{"compound": "Ta3Al", "space_group": "Cmcm", "method": "optB86b-vdW", "electronic density of states near the Fermi level (within about 0.4 eV) [states/eV per atom]": 0.617}
{"compound": "Ir3Si2", "space_group": "P-3m1", "method": "GGA-PBEsol", "average volume per atom [Å³/atom]": 14.1}
{"compound": "Sc2SeSF2", "space_group": "P21/m", "system": "2 + 2 superlattice", "method": "r²SCAN", "conduction-band effective mass [m_0]": 0.51}
{"compound": "Zr6Si2BC", "space_group": "C2/m", "system": "1 + 1 superlattice", "method": "PET-OMat-S (machine-learned potential)", "Voigt–Reuss–Hill shear modulus [GPa]": 74.85, "Hill-averaged Young's modulus [GPa]": 190.0, "highest phonon frequency at q = 0 for the cell used in the calculation [cm^-1]": 556.1, "ν_VRH": 0.269, "longitudinal acoustic velocity (polycrystalline average) [km s⁻¹]": 6.332, "aggregate shear-wave velocity V_S [km s⁻¹]": 3.558}
{"compound": "Ag2SnAsSe4", "space_group": "P1", "method": "r²SCAN", "ΔE_f [eV/atom]": -0.20}
{"compound": "BaPbZn2Sb2F2", "space_group": "P21/m", "system": "2 + 2 superlattice", "method": "r²SCAN", "ΔE_f [eV/atom]": -1.48}
{"compound": "Sr2Li2BiSbTe6", "space_group": "Pm", "system": "1 + 1 superlattice", "method": "PET-OMAD-S (machine-learned potential)", "ΔE_f [eV/atom]": -0.85}
{"compound": "Ag2AlInSe4", "space_group": "Pm", "system": "1 + 1 superlattice", "method": "PET-OMat-S (machine-learned potential)", "average volume per atom [Å³/atom]": 27.6}
{"compound": "Pb2SeS", "space_group": "R-3m", "system": "1 + 1 superlattice", "observed": "PbS0.5Se0.5 (alloy, Fm-3m): band gap = 0.33 eV (300 K)", "method": "HSE", "calculated bandgap energy [eV]": 0.83}
{"compound": "LaScAl2O6", "space_group": "P4/mmm", "system": "2 + 2 superlattice", "method": "GGA-PBEsol", "ΔE_f [eV/atom]": -3.21}
{"compound": "TiMnCoGa", "space_group": "F-43m", "method": "MACE-MPA-0 (machine-learned potential)", "ΔE_f [eV/atom]": -0.38}
{"compound": "Rh6CoNi", "space_group": "P4/mmm", "system": "1 + 1 superlattice", "method": "GGA-PBEsol", "spin polarization ratio near the Fermi energy [%]": 2.95, "highest spin magnetic moment among all atomic sites [Bohr magnetons]": 1.793}